Computed values

AlNbC [R3m] by AM05 → D(E) averaged from about 0.2 eV below to about 0.2 eV above E$_F$ 0.203 states/eV per atom, Fermi-surface average of v$_F$ 5.623 10⁵ m/s
L12 NaPb$_3$ by PBEsol (remark: without LO-TO splitting) → highest-frequency Γ mode without LO–TO splitting 145 1/cm
B2 ScCd by r2SCAN → electron-phonon resistivity at 300 K 18.9 μΩ cm
B3 zinc(II) oxide by PBEsol → hole conductivity effective mass (directional harmonic mean) 0.346 m_e, Hill shear modulus 38.86 GPa, modulus of elasticity (Hill average) 107.1 GPa, stiffness matrix element C11 171.9 GPa, stiffness matrix element C12 134.4 GPa [observed: ZnO (P63mc): hole mass = 0.59 m_e (overall value), Young's modulus = 124 GPa (298 K); ZnO (wurtzite, P63mc): shear modulus = 45 GPa]
AgCuSn2 [P-3m1] by MACE-MPA-0 (machine-learned potential) → stiffness matrix element C44 23.14 GPa, ν$_{VRH}$ 0.356, longitudinal wave velocity of the polycrystalline aggregate 3.216 km s⁻¹, polycrystalline shear wave velocity 1.522 km s⁻¹, elastic Debye temperature θ$_D$ 182.7 K
rock-salt SrO [Fm-3m], +1.5% biaxial strain in the (001) plane by GLLB-SC (remark: doubtful) → hole conductivity effective mass (directional harmonic mean) 1.083 m_e
Li$_2$ZrN$_2$ (lithium zirconium nitride) [P-3m1, #164], +1.6% biaxial strain in the (0001) plane, other dimensions held by GW (G₀W₀@PBEsol) → calculated minimum vertical band gap 3.473 eV
SrGaSnH [P3m1] by PET-OMat-S (machine-learned potential) → volume per atom 22.4 A^3/atom [observed: volume = 22.59 Å³/atom (diffraction)]
LaPb3 [Pm-3m], at 2 GPa by PBEsol → bulk modulus B 64 GPa
Zn$_2$SSe [P-4m2, #115] by PBE → calculated energy gap 1.42 eV
Mo$_2$AsB [P-6m2, #187] by PBEsol (remark: without LO-TO splitting) → highest-frequency Γ mode without LO–TO splitting 616 1/cm
Ca$_3$BN$_3$ [P4/mmm, #123] by PBE+rVV10L → calculated minimum vertical band gap 0.481 eV
body-centered cubic potassium metal, at 6 GPa by PET-OMAD-S (machine-learned potential) → Hill shear modulus 3.41 GPa, modulus of elasticity (Hill average) 9.70 GPa, stiffness matrix element C11 22.06 GPa, stiffness matrix element C12 19.60 GPa, stiffness matrix element C44 6.56 GPa, ν$_{VRH}$ 0.421 [observed: K (Im-3m) at ambient pressure: shear modulus = 0.9 GPa (Voigt-Reuss-Hill average of measured elastic constants), Young's modulus = 3.4 GPa, C11 = 3.7 GPa (300 K), C44 = 1.88 GPa (single crystal, 298 K, adiabatic); K (bcc, Im-3m) at ambient pressure: C12 = 3.15 GPa (single crystal, 295 K, adiabatic), Poisson's ratio = 0.35]
L10 PtZn, at 5 GPa by PET-OMAD-S (machine-learned potential) → bulk modulus B 213 GPa
rock-salt zirconium mononitride [Fm-3m, #225], +0.75% shear strain between [110] and [001] by PET-MAD-S 1.6 (machine-learned potential) → energy difference ΔE with respect to the unstrained lattice 0.203 meV/atom, shear stress σ$_s$ 0.726 GPa
Ta$_3$HfC$_4$ [P4/mmm, #123] by PBEsol → D(E) averaged from about 0.2 eV below to about 0.2 eV above E$_F$ 0.308 states/eV per atom, Hill shear modulus 219.3 GPa, modulus of elasticity (Hill average) 536.2 GPa, stiffness matrix element C11 596.5 GPa, stiffness matrix element C12 234.0 GPa, stiffness matrix element C13 137.1 GPa
Li3Sb [Fm-3m], at 4.5 GPa by PBEsol → calculated minimum vertical band gap 2.917 eV [observed: Li3Sb (Fm-3m): smallest direct gap = 3.1 eV (film, optical)]
Sc$_2$Co [I4/mcm, #140], on the lattice of Ta2Co by PBEsol → mean nearest-neighbour distance 2.532 Å, ⟨d⟩ from the Sc site to its 15 NNs 2.957 Å
NaI (sodium iodide) [Fm-3m, #225] by GW (G₀W₀@PBE) → calculated minimum vertical band gap 5.552 eV [observed: band gap = 5.96 eV (from Wannier series limit, n=1 and 2 lines, optical exciton series)]
RuRhAl2 [P4/mmm] by PBEsol → a-axis lattice constant 4.194 Å, lattice parameter c 2.983 Å, calculated density 8.164 g/cm3, mean nearest-neighbour distance 2.573 Å
TiSiC$_2$ [P-4m2, #115], -1.6% biaxial strain in the (110) plane by LDA → volume per atom 11.2 A^3/atom
hexagonal lanthanum(III) oxide, -1.2% biaxial strain in the (0001) plane by PBEsol → volume per atom 15.8 A^3/atom [observed: unstrained La2O3 (Ia-3): volume = 18.62 Å³/atom (diffraction)]
AlBAs$_2$ [P-4m2, #115] by PET-OMAD-S (machine-learned potential) (remark: without LO-TO splitting) → highest-frequency Γ mode without LO–TO splitting 592 1/cm
CuPt [P4/mmm] by PBEsol → calculated density 16.18 g/cm3, mean nearest-neighbour distance 2.625 Å, average distance from Pt to its 12 nearest neighbors 2.661 Å, average distance from Cu to its 12 nearest neighbors 2.661 Å [observed: CuPt (rhombohedral mineral, R-3m): density = 15.63 g/cm³ (calculated from X-ray cell)]
wurtzite cadmium(II) sulfide [P6$_3$mc, #186] by Stillinger-Weber (force field) → volume per atom 24.8 A^3/atom [observed: volume = 25.12 Å³/atom (diffraction)]
GeSiC$_2$ [R3m, #160], +3% biaxial strain in the (0001) plane by PBE0@PBE → calculated energy gap 2.02 eV
GaSb (gallium(III) antimonide) by LDA (remark: doubtful: the gap is so narrow that the bands may be crossed or inverted) → calculated energy gap 0.14 eV [observed: band gap = 0.7 eV (sphalerite)]
half-Heusler TiRhSb [F-43m] by optB88-vdW → volume per atom 19.5 A^3/atom
wurtzite indium(III) antimonide, started as wurtzite by PET-OMAD-S (machine-learned potential) → polycrystalline shear wave velocity 1.839 km s⁻¹, elastic Debye temperature θ$_D$ 188.0 K [observed: InSb (F-43m): transverse speed of sound = 1.91 km/s (293 K); InSb (zincblende, F-43m): Debye temperature = 200 K (from elastic constants)]
defect chalcopyrite HgAl$_2$Se$_4$ by HSE06@PBE → calculated energy gap 2.40 eV
SrSi (strontium monosilicide) [Cmcm, #63] by PBEsol → elastic Debye temperature θ$_D$ 334.1 K
InF3 [R-3c] by PBEsol → stiffness matrix element C33 64.73 GPa, stiffness matrix element C44 37.54 GPa, ν$_{VRH}$ 0.099, longitudinal wave velocity of the polycrystalline aggregate 3.114 km s⁻¹, polycrystalline shear wave velocity 2.078 km s⁻¹, elastic Debye temperature θ$_D$ 274.1 K